| formula | symmetry | case | functional | remark | result | experiment |
|---|---|---|---|---|---|---|
| GaAl2As3 | #156 | biaxially strained by +2.4% in the (0001) plane | HSE06 | - | conduction-band effective mass 0.11 m₀ | - |
| Ba2Cu4In3Ga | #115 | - | PBEsol | - | volume 22.3 Å3/atom | - |
| Ca3YPt4 | I4/mmm | - | PBEsol | - | elastic stiffness coefficient c33 127.5 GPa; elastic stiffness coefficient c44 40.65 GPa; ν_VRH 0.309; longitudinal sound velocity v_l (polycrystalline) 3.694 km/s; transverse sound velocity v_t of the polycrystalline aggregate 1.943 km/s; Debye temperature from elastic constants 237.1 K | - |
| Ca2AuO2Cl | R-3m | +2% biaxial strain in the (0001) plane | PBEsol | - | total energy per atom referenced to zero strain 5.288 meV atom⁻¹; mean in-plane stress σ_∥ (positive = tensile) 2.398 GPa | - |
| CdSnZn2Te4 | #39 | - | r²SCAN | doubtful: it includes the strain energy of another functional's geometry | energy relative to the I-4 ordering 3.099 meV atom⁻¹ | - |
| In2B2N3As | #156 | - | rev-vdW-DF2 | - | ΔH_f 0.07 eV per atom | - |
| CaCdOS | #186 | - | r²SCAN | - | conduction-band effective mass 0.29 m₀ | - |
| InMnGe | #129 | - | PET-OMat-S (machine-learned potential) | - | lowest Γ-point phonon frequency excluding acoustic modes (imaginary reported as negative) 72.14 cm^-1 | - |
| Mg2Cr2O7 | C2/m | spins parallel | LDA | - | highest spin moment of any atom 0.899 μB | - |
| ZrI2 | #148 | - | LDA | - | DOS within ~0.4 eV of E_F 0.663 states/eV per atom | - |
| KNaPo | P4/nmm | - | PET-MAD-S 1.6 (machine-learned potential) | - | lowest Γ-point phonon frequency excluding acoustic modes (imaginary reported as negative) 43.70 cm^-1 | - |
| C3H5NS2 | #2 | P = 4.5 GPa | rVV10 | - | calculated min. direct gap 2.309 eV | - |
| Ag2PdO2 | #71 | - | PBEsol | - | volume 12.9 Å3/atom | volume = 13.56 Å³/atom (diffraction) |
| WTi2SiC4 | #156 | - | LDA | - | calculated VBM–CBM gap 0.00 eV | - |
| Sc3SnP2 | P63/mmc | - | HISS | - | volume 20.6 Å3/atom | - |
| Mo2WPd3AlGe2 | #6 | - | SevenNet-0 (machine-learned potential) | - | G_H 40.34 GPa; Young's modulus (Voigt–Reuss–Hill average) 111.6 GPa; ν_VRH 0.383; longitudinal sound velocity v_l (polycrystalline) 4.541 km/s; transverse sound velocity v_t of the polycrystalline aggregate 1.977 km/s; Debye temperature from elastic constants 266.6 K | - |
| In4AlSb4As | #160 | - | r²SCAN | - | calculated VBM–CBM gap 0.00 eV | - |
| Fe3As | #221 | - | HSE06 | - | calculated VBM–CBM gap 0.00 eV | - |
| AuAlS2 | P42/m | - | LDA | doubtful | harmonic average of the effective mass of holes over crystal directions 1.422 m₀ | - |
| Sb2Te3 | R-3c | -1% uniaxial strain along [1-100] | HSE06 | - | calculated VBM–CBM gap 0.86 eV | Sb2Te3 (phase not stated): band gap = 0.3 eV (approximate value, p-type) |
| C10H10Cl2CdN6O2 | #2 | - | rVV10 | doubtful: the cell isn't fully relaxed | volume 10.7 Å3/atom | - |
| PtCu5 | #10 | - | HSE06 | - | ΔH_f -0.11 eV per atom | - |
| SrHgS2O8 | #148 | - | HSE06 | doubtful: it includes the strain energy of another functional's geometry | ΔH_f -1.73 eV per atom | - |
| UGa | #65 | initial space group Cmmm | LDA | - | volume 18.6 Å3/atom | UGa (Cmcm): volume = 21.03 Å³/atom (diffraction) |